[PET-OMat-S (machine-learned potential)] silver tetracyanoborate in P-43m, no. 215: volume = 19.2 Å³/atom
[DFT (PBEsol)] LaCoNiAs2 in P4/nmm, no. 129: volume = 16.3 Å³/atom
[HSE06+D3(BJ)] C18H12ClN3O3 in P-1, no. 2, at 2 GPa (remark: doubtful: the cell isn't fully relaxed): volume = 9.0 Å³/atom; vs lab value: C18H12ClN3O3 (P-1) at ambient pressure: volume 10.51 Å³/atom (293 K, diffraction)
[r2SCAN meta-GGA] Al8N2P4SbAs in Fmm2, no. 42, +3% uniaxial strain along [001]: volume = 18.7 Å³/atom
[r2SCAN meta-GGA] diniobium carbide in P-3m1, no. 164, +2.25% biaxial strain in the (10-10) plane: volume = 14.5 Å³/atom
[DFT (PBEsol)] Y3Zn2Ga in P-3m1, no. 164: volume = 21.9 Å³/atom
[r2SCAN+rVV10] PbHg4S3Se2 in Imm2: volume = 28.7 Å³/atom
[SevenNet-0 (machine-learned potential)] rock-salt NaCl in Fm-3m: volume = 23.0 Å³/atom; vs lab value: volume 22.42 Å³/atom (295 K, diffraction)
[PET-OMat-S (machine-learned potential)] Al4N2PAs in R3m, +1.2% biaxial strain in the (11-20) plane: volume = 15.9 Å³/atom
[DFT (PBEsol)] Ir2Co3Ag in P3m1: volume = 12.9 Å³/atom
[DFT (PBEsol)] Sn4Zn2S3Se3 in C2/m, no. 12: volume = 22.5 Å³/atom
[r2SCAN meta-GGA] Pd2Ge in P63/mmc, no. 194: volume = 15.0 Å³/atom
[DFT (PBEsol)] Sn3Be2Se3Te2 in R3m, at 4 GPa: volume = 22.0 Å³/atom
[r2SCAN meta-GGA] MnPt2Sn in Fm-3m, no. 225: volume = 16.5 Å³/atom
[r2SCAN meta-GGA] Zr3NbGa2C2 in P-6m2, no. 187: volume = 16.3 Å³/atom
[r2SCAN-L] YGa2AlN4 in I-4, no. 82: volume = 12.7 Å³/atom
[PBEsol+D3] LiCuAl2Se2S2 in C2, no. 5: volume = 19.9 Å³/atom
[DFT-LDA] AlPSiS in P3m1: volume = 20.5 Å³/atom
[DFT (PBEsol)] ZnAlNSe in R3m, no. 160: volume = 15.5 Å³/atom
[r2SCAN meta-GGA] MgYPd in P63/mmc, no. 194: volume = 21.6 Å³/atom
[Stillinger-Weber (force field)] CdHgSeTe in Pmm2, no. 25, +1% biaxial strain in the (010) plane: volume = 31.1 Å³/atom
[DFT (PBEsol)] Sc2TiNbGe2 in P-4m2, no. 115, +1.5% biaxial strain in the (001) plane: volume = 18.6 Å³/atom
[r2SCAN meta-GGA] ZrAuSb in Pnma, no. 62: volume = 21.5 Å³/atom
[DFT-LDA] cubic germanium monosulfide in Fm-3m, no. 225: volume = 18.5 Å³/atom; vs lab value: GeS (Pnma): volume 20.48 Å³/atom (diffraction)